monoclinic ordered Ga$_{0.5}$Al$_{0.5}$Sb (space group C2/m, monoclinic), ε$_{biax}$ = -2% in the (001) plane by PBE -> avg. in-plane stress (+ = tension) -2.194 GPa
tetragonal ordered Zr$_{0.5}$Hf$_{0.5}$C (space group P4/mmm, tetragonal) by r²SCAN -> elastic stiffness c33 495.4 GPa, elastic stiffness c44 176.5 GPa, Poisson's ratio (Voigt–Reuss–Hill average) 0.195, longitudinal wave velocity of the polycrystalline aggregate 7.100 km s⁻¹, speed of sound (shear waves, polycrystal) 4.371 km s⁻¹, Debye temperature from elastic wave velocities 614.1 K
LaTiTaO6 (space group P312) by SevenNet-l3i5 (machine-learned potential) -> average volume per atom 13.8 Å³/atom
BiFeO3 (space group R3c), spins alternating (0001) planes by PBE (remark: doubtful: it includes the strain energy of another functional's geometry) -> ΔE relative to the FM-initialized calculation -389.2 meV per Fe atom
orthorhombic ordered Sr$_{0.5}$Ca$_{0.5}$CO$_{3}$ (space group Pmc2$_{1}$, orthorhombic), ε$_{biax}$ = +2.25% in the (001) plane, all other strains zero by LDA -> effective mass of electrons 1.02 m_e
trigonal Ge$_{2}$Sc$_{2}$Te$_{5}$ (space group P-3m1, trigonal) by PET-OMat-S (machine-learned potential) (remark: without LO-TO splitting) -> top zone-centre optical mode 238 cm^-1
SnC (space group Pnnm) by PBEsol -> theoretical density 6.728 g/cm3, average nearest-neighbor distance 1.862 Å, lattice parameter a 5.858 Å, unit-cell edge length b 6.245 Å, c lattice constant 3.528 Å, ⟨d$_{NN}$⟩ (Sn site, 3-fold coordination) 2.226 Å
α-SnO (space group P4/nmm), +3.6% biaxial strain in the (001) plane, other dimensions held by PBE+D3(BJ) -> calculated band gap E$_{g}$ 0.62 eV; vs experiment: unstrained SnO (P4/nmm): band gap = 0.7 eV (indirect, optical absorption)
orthorhombic ZrHf$_{2}$C$_{3}$ (space group Cmcm, orthorhombic) by PBE -> calculated band gap E$_{g}$ 0.00 eV
Li2Al2SiGe3O12 (space group P1), -0.8% uniaxial strain along [100] by PET-OMat-S (machine-learned potential) -> average volume per atom 10.8 Å³/atom
monoclinic Ni$_{3}$PdTi$_{4}$Si$_{4}$ (space group Pm, monoclinic) by r²SCAN+rVV10 -> electronic density of states near the Fermi level (within about 0.4 eV) 0.460 states/eV per atom
monoclinic Zr$_{2}$W$_{3}$Si$_{4}$ (space group C2/m, monoclinic) by PBE -> electronic density of states near the Fermi level (within about 0.2 eV) 0.568 states/eV per atom
Au9HgSn2 (space group C2), +3% biaxial strain in the (001) plane by LDA -> electronic density of states near the Fermi level (within about 0.4 eV) 0.298 states/eV per atom
monoclinic VInTe$_{4}$ (space group P2/m, monoclinic), ε$_{biax}$ = +1.5% in the (001) plane by PBE+D3(BJ) -> magnetic moment 0.14 μB per atom
monoclinic TaSiCSn (space group Cm, monoclinic), at p = 0.5 GPa by r²SCAN -> electronic density of states near the Fermi level (within about 0.4 eV) 0.309 states/eV per atom
CrNbS4 (space group P-6m2), +0.5% biaxial strain in the (0001) plane by rVV10 (remark: doubtful) -> electronic density of states near the Fermi level (within about 0.2 eV) 0.515 states/eV per atom, energy relative to the unstrained structure 0.385 meV per atom, avg. in-plane stress (+ = tension) 0.914 GPa
orthorhombic AgIrMoNb (space group Pmm2, orthorhombic) by PET-OMat-S (machine-learned potential) (remark: without LO-TO splitting) -> top zone-centre optical mode 235 cm^-1
tetragonal Al$_{2}$Ru$_{4}$NbTi (space group P4/mmm, tetragonal), ε$_{biax}$ = +2% in the (001) plane by WC -> average volume per atom 14.4 Å³/atom
orthorhombic PbTi$_{2}$Ba$_{3}$O$_{9}$ (space group Cmmm, orthorhombic) by WC -> reciprocal of the direction-averaged inverse hole effective mass 1.330 m_e
monoclinic BiCdO$_{2}$Cl (space group P2$_{1}$/m, monoclinic), +1% strain along the [001] axis, no transverse cell relaxation by PBE+D3(BJ) -> effective mass of electrons 0.68 m_e
trigonal ScBiAu$_{2}$O$_{4}$ (space group P-3m1, trigonal) by MACE-MPA-0 (machine-learned potential) -> average volume per atom 16.2 Å³/atom
tetragonal ordered CsPbCl$_{1.5}$Br$_{1.5}$ (space group P4mm, tetragonal), at p = 1 GPa by PBEsol -> average volume per atom 36.7 Å³/atom
rhombohedral Zn$_{2}$Cu$_{3}$ (space group R-3m, rhombohedral), ε$_{biax}$ = +3% in the (0001) plane by PET-OMAD-S (machine-learned potential) -> energy relative to the unstrained structure 12.82 meV per atom, avg. in-plane stress (+ = tension) 5.064 GPa
trigonal ordered InSe$_{0.75}$S$_{0.25}$ (space group P3m1, trigonal), ε$_{biax}$ = -2% in the (0001) plane by MACE-MPA-0+D3(BJ) (machine-learned potential) -> energy relative to the unstrained structure 7.227 meV per atom, avg. in-plane stress (+ = tension) -2.034 GPa
tetragonal ZrTi$_{2}$CN$_{2}$ (space group I4/mmm, tetragonal), ε$_{biax}$ = -4.5% in the (110) plane by r²SCAN -> average volume per atom 10.1 Å³/atom
tetragonal Zr$_{2}$N (space group P4$_{2}$/mnm, tetragonal), +2.4% uniaxial strain parallel to [001] by r²SCAN -> ⟨ε$_{⊥}$⟩ -0.539 %
tetragonal MnTiSr$_{2}$O$_{6}$ (space group P4/mmm, tetragonal), at p = 12 GPa by r²SCAN (remark: not the ground state) -> magnetic moment 0.30 μB per atom
tetragonal ordered Hf$_{0.75}$Zr$_{0.25}$O$_{2}$ (space group P-42m, tetragonal) by PBEsol -> average volume per atom 10.9 Å³/atom
NbTiC2 (space group P4/mmm), on the lattice of HfTiC2 by PBE -> ρ$_{0λ}$ within the basal plane 10.27 10⁻¹⁶ Ω m², bulk resistivity × MFP, c direction 9.836 10⁻¹⁶ Ω m²
tetragonal WNiSr$_{2}$O$_{6}$ (space group I4/m, tetragonal) by PBE+U -> average volume per atom 12.8 Å³/atom; vs experiment: volume = 12.22 Å³/atom (diffraction)
monoclinic Ga$_{6}$WZr (space group C2/m, monoclinic), ε$_{biax}$ = -1% in the (010) plane by PBE -> maximum distance from W to its first-shell neighbors 2.939 Å, strain component in the direction normal to (010) 0.846 %
tetragonal ordered Sr$_{0.5}$Ca$_{0.5}$SnO$_{3}$ (space group P4/mmm, tetragonal) by PBE -> effective mass of electrons 0.15 m_e